DFT results

HSE06 run on rhombohedral Se3 Te1 Zn4 (space group R3m, No. 160) finished: calculated band gap = 1.52 eV
HSE06 run on monoclinic As1 Ge3 Li1 Te5 (space group Cm, No. 8) finished: calculated band gap = 0.46 eV
HSE06 run on orthorhombic O4 P1 Tl1 (space group Cmcm, No. 63) finished: calculated band gap = 2.57 eV
r²SCANh run on triclinic Al3 Ga28 O48 Tl1 (space group P1, No. 1) finished: calculated band gap = 3.87 eV
HSEsol run on tetragonal Ag7 Al8 K1 Mg16 Te32 (space group I-42m, No. 121) finished: calculated band gap = 2.60 eV
HSE06 run on LiMgAs (space group F-43m) finished: calculated band gap = 1.94 eV
HSE06 run on trigonal Cd1 S5 Zn4 (space group P3m1, No. 156) finished: calculated band gap = 2.58 eV; vs expt.: Cd1 S5 Zn4 (alloy, F-43m): band gap 3.25 eV (film, 190 nm, optical absorption)
HSE06 run on rhombohedral Ba3 Ni1 O4 (space group R-3c, No. 167) finished: calculated band gap = 3.51 eV
HSE06 run on trigonal Ba1 O2 Zn1 (space group P3121, No. 152) finished: calculated band gap = 3.94 eV
r²SCANh run on Sr24W7PO48 (space group P-1) finished: calculated band gap = 1.01 eV
HSE06 run on monoclinic Mn1 Na2 O2 (space group C2/c, No. 15) finished: calculated band gap = 2.26 eV
r2SCAN run on Sc6Ni2In (space group Immm) finished: calculated band gap = 0.00 eV
r²SCANh run on orthorhombic B2 Fe1 (space group Pnma, No. 62) finished: calculated band gap = 1.07 eV
r2SCAN run on BaSrNdSbO6 (space group F-43m) (remark: 4f levels left out) finished: calculated band gap = 4.52 eV
HSE06 run on DySbTe3 (space group R3m) (remark: 4f levels left out) finished: calculated band gap = 1.10 eV
HSE06+D3 run on CrW7S16 (space group P-6m2) finished: calculated band gap = 0.54 eV
HSE06 run on monoclinic Al4 O8 Ti1 (space group C2/m, No. 12) finished: calculated band gap = 4.17 eV
HSE06+D3 run on trigonal Ge1 Hg1 Te1 (space group P3m1, No. 156) finished: calculated band gap = 0.00 eV
r2SCAN run on W2AlB2 (space group P4/mbm) finished: calculated band gap = 0.00 eV
HSE06 run on monoclinic Ge1 Na2 Se3 (space group P21/c, No. 14) finished: calculated band gap = 2.68 eV; vs expt.: band gap 2.6 eV (absorption edge in optical transmission)
r²SCANh run on Tl6PbI8 (space group Fm-3m) finished: calculated band gap = 3.02 eV
HSE06 run on podlesnoite (BaCa2(CO3)2F2) finished: calculated band gap = 6.76 eV
HSE06+D3 run on orthorhombic Cs1 Hg1 Pr1 Se3 (space group Cmcm, No. 63) (remark: 4f levels left out) finished: calculated band gap = 2.29 eV
HSE06 run on hexagonal Se36 Sn1 W17 (space group P-6m2, No. 187) finished: calculated band gap = 0.55 eV
HSE06 run on Na3GdBr6 (space group P21/c) finished: calculated band gap = 5.28 eV
HSE06 run on Na2Ti2O5 (space group C2/m) finished: calculated band gap = 4.87 eV
DD-RSH-CAM with spin-orbit coupling run on orthorhombic Ca1 S4 Sr3 (space group Cmmm, No. 65) finished: calculated band gap = 4.18 eV
G0W0 with spin-orbit coupling run on rhombohedral Mg3 Mo1 O6 (space group R3, No. 146) finished: calculated band gap = 4.48 eV
DD-r²SCANH with spin-orbit coupling run on tetragonal Ag2 Be1 Sn1 Te4 (space group I-4, No. 82) finished: calculated band gap = 0.90 eV
HSE06 run on paratellurite (TeO2) finished: calculated band gap = 4.18 eV; vs expt.: optical gap 3.5 eV
HSE06 run on orthorhombic Fe10 O27 Sr10 (space group Pmm2, No. 25) finished: calculated band gap = 0.00 eV
HSEsol run on monoclinic Lu12 Mo1 O48 Y11 (space group Cm, No. 8) finished: calculated band gap = 2.26 eV